Computed values

Crystal & Space group & System & Functional & Remark & Result & measured \\
\hline
CdO8SrW2 & I-4 & - & LC-ωPBE & - & calculated direct band gap 10.24 eV & - \\
Pb7S2Se2Te3 & R-3m & - & HSE & - & calculated bandgap energy 0.9 eV & - \\
W2Fe3As & P63/mmc & - & GAM & doubtful: it includes the strain energy of another functional's geometry & E_form 0.0 eV per atom & - \\
Cl4InNa2Tl & Imma & in the Na2TlInBr4 lattice & r²SCAN & - & electron band mass 0.63 m₀ & - \\
BaLa2O2 & I4/mmm & +2% (110) biaxial strain & r²SCAN & - & out-of-plane strain ε⊥ for the (110) orientation -0.655 % & - \\
BiCs2F6 & Fm-3m & - & LDA & doubtful: the average over energy may be far from the value at the Fermi level itself, and can even change the other way & density of states within about 0.2 eV of the Fermi energy 0.536 states/eV per atom & - \\
GeO8Pb5 & P-1 & +1% (001) biaxial strain & LAK & doubtful & directionally averaged hole effective mass (harmonic mean) 2.160 m₀ & - \\
delafossite AlCuO2 & R-3m & - & r²SCAN & doubtful & directionally averaged hole effective mass (harmonic mean) 2.474 m₀ & hole mass 0.6 m_e (delafossite 3R, single crystal, in the basal plane, 300 K, ARPES) \\